First-principles data

| compound | space group | case | method | remark | result | lab value |
|---|---|---|---|---|---|---|
| Rb₄TiSe₄ | P4̄3m, #215 | - | MACE-MPA-0 (machine-learned potential) | - | volume 36.8 Å³/atom | - |
| KSn3P3 | Pnma | - | PBE | without LO-TO splitting | highest zone-center phonon 317 cm-1 | - |
| ZrO2 | P42/nmc | -2.25% uniaxial strain along [110], other dimensions held | PBEsol | - | mean distance to the nearest neighbour 2.067 Å; shortest distance from Zr to its first shell of neighbours 2.067 Å; longest distance from Zr to its first shell of neighbours 2.067 Å | - |
| HfCrO₅ | C2, #5 | pressurized to 8 GPa | PET-OMAD-S+D3(BJ) (machine-learned potential) | - | volume 10.5 Å³/atom | - |
| Mn2SeTe | P-6m2 | - | PET-OMat-S (machine-learned potential) | - | volume 21.2 Å³/atom | - |
| Ta₅NbN₆ | R3, #146 | pressurized to 12 GPa | r2SCAN | - | density of states within about 0.4 eV of the Fermi level 0.205 states/eV per atom | - |
| Cr₄CN₃ | Cmmm, #65 | - | SevenNet-0 (machine-learned potential) | doubtful: it relaxed to a cell whose proportions differ from the given one's by over 8% | formation energy -0.37 eV/atom | - |
| Ba₂SbI | P3m1, #156 | - | GW (G₀W₀@PBE) | - | computed smallest direct gap 2.415 eV | - |
| AuCl | I4/mmm, #139 | - | optB88-vdW | - | computed band gap 0.00 eV | - |
| InAl₂P₃ | P3m1, #156 | - | PBE | - | static dielectric constant 11.5 | - |
| VNbAs₂Cl₂ | P2/m, #10 | - | r2SCAN | doubtful: it includes the strain energy of another functional's geometry | formation energy -0.80 eV/atom | - |
| Mo₂ReS₅Se | - | 2D sheet, +1% uniaxial strain along the shortest lattice vector | WC | - | density of states within about 0.2 eV of the Fermi level 0.455 states/eV per atom | - |
| CrGeTe₃ | - | 2D sheet, under an in-plane biaxial strain of -2.4% | PBEsol | doubtful: the k-mesh, or the interpolation on it, may be too coarse | magnetic moment 0.58 μB/atom | - |
| W₃MoO₁₂ | I4mm, #107 | - | PET-OMat-S (machine-learned potential) | - | volume 14.3 Å³/atom | - |
| NaLiCl₂ | R3̄m, #166 | - | PBE | without LO-TO splitting | highest zone-center phonon 304 cm-1 | - |
| Li₂RbBiI₆ | Fm3̄m, #225 | - | PBEsol | - | lowest optical phonon at the zone centre (negative if imaginary) -146.7 cm⁻¹ | - |
| CdHgSe₂ | P4̄m2, #115 | - | B3LYP | - | computed band gap 1.02 eV | - |
| Sr₃V₂O₈ | R3̄m, #166 | uniaxial [0001] strain of -1.2% | vdW-DF | - | electron effective mass 2.27 m_e | - |
| cubic CaCoO₃ | - | pressurized to 4 GPa | PBEsol | doubtful | magnetic moment 0.48 μB/atom | - |
| hexagonal-diamond Ge | P63/mmc | -2.25% uniaxial strain along [11-20], other dimensions held | PET-OMAD-S (machine-learned potential) | - | lowest optical phonon at the zone centre (negative if imaginary) 54.30 cm⁻¹ | - |
| fcc Sb | Fm3̄m, #225 | - | r2SCAN | - | volume 27.2 Å³/atom | volume 24.49 Å³/atom (diffraction) |
| Hf₃MoN₂ | Amm2, #38 | at the lattice parameters of Hf₃ZrN₂ | TPSS | - | density of states within about 0.2 eV of the Fermi level 0.534 states/eV per atom | - |
| SnPb₅Si₂ | P3m1, #156 | pressurized to 1.5 GPa | PBE | - | change in volume -4.276 % | - |
| Al2Pb | P-3m1 | - | PET-MAD-S 1.6 (machine-learned potential) | - | formation energy 0.31 eV/atom | - |
| Pd2Ag7Cu3Sn4 | Pm | - | PBEsol | - | density of states within about 0.4 eV of the Fermi level 0.312 states/eV per atom | - |
| NiHgO₄ | Amm2, #38 | - | LDA | - | magnetic moment 0.00 μB/atom | - |
| W₄SSe₇ | P3m1, #156 | +3.6% uniaxial deformation along [11̄00], cell otherwise fixed | PBE+D3(BJ) | - | mean distance to the nearest neighbour 2.520 Å; shortest distance from Se to its first shell of neighbours 2.537 Å; longest distance from Se to its first shell of neighbours 2.569 Å | - |
| FeSbTe4 | P2/m | - | LDA | - | density of states within about 0.2 eV of the Fermi level 0.604 states/eV per atom | - |
| InGa₂P₃ | P3m1, #156 | (112̄0) biaxial strain, ε = -1.2% | PBE | - | strain normal to the (11-20) plane 0.725 % | - |
| FeCl₃ | - | 2D sheet | revPBE | not the ground state | ionization potential 7.16 eV | - |
| Mg₂CaHgO₄ | R3m, #160 | pressurized to 20 GPa | vdW-DF | - | electron effective mass 0.47 m_e | - |
| RhCo₃ | P2₁/m, #11 | (100) biaxial strain, ε = -1.5% | LDA | - | lattice constant a 5.959 Å; lattice constant b 2.490 Å; lattice constant c 5.811 Å; density 10.79 g/cm³; mean distance to the nearest neighbour 2.398 Å; shortest distance from Rh to its first shell of neighbours 2.416 Å | - |